Simulation summary

Li3Au3H4F2 (space group Cm) / GGA-PBEsol (remark: doubtful) / orientationally averaged effective hole mass (harmonic average): 0.164 mₑ
InCrO2 (space group R-3m), +1.5% (11-20) biaxial strain, out-of-plane dimension fixed / r²SCAN / magnetic moment: 0.75 μB/atom
InGa3Al2P6 (space group P3m1) / GGA-PBEsol / CBM effective mass: 0.18 mₑ
RbScIn2Cl6 (space group R3) / SevenNet-l3i5 (machine-learned potential) / cell volume per atom: 34.9 Å^3/atom
Ta4ZrTi3Si4 (space group C2/m) / HSE / electronic density of states near the Fermi level (within about 0.4 eV): 0.454 states/eV per atom / highest Γ-point phonon frequency of the simulation cell: 436.4 1/cm / mixing enthalpy with respect to I4/mmm TaTiSi and I4/mmm TaZrSi: 11.32 meV atom⁻¹
TaPbSe2 (space group P-6m2) / MS-PBEl / cell volume per atom: 24.6 Å^3/atom [experiment: volume = 23.96 Å³/atom (diffraction)]
Ge2N2O (space group Cmc21), +2% uniaxial strain along [010] / HSE06+BSE / refractive index n at 589 nm with electron-hole interaction: 2.082 [experiment: Ge2N2O (phase not stated): refractive index = 1.8 (film, GeO2 layer nitrided by long ammonia anneal)]
NiF3 (space group Pm-3m), in the unit cell of TiF3 / GGA-PBEsol / wavenumber of the lowest-lying optical phonon at the Brillouin zone centre (negative if imaginary): 127.9 1/cm